Computed values

We ran a Pourbaix diagram (r²SCAN+rVV10, with tabulated energies of ions and oxides) on CdPbSe2 [#186] and found that its maximum aqueous decomposition free energy ΔG_pbx between −0.7 and 0.7 V at pH 13 is 0.65 eV/atom.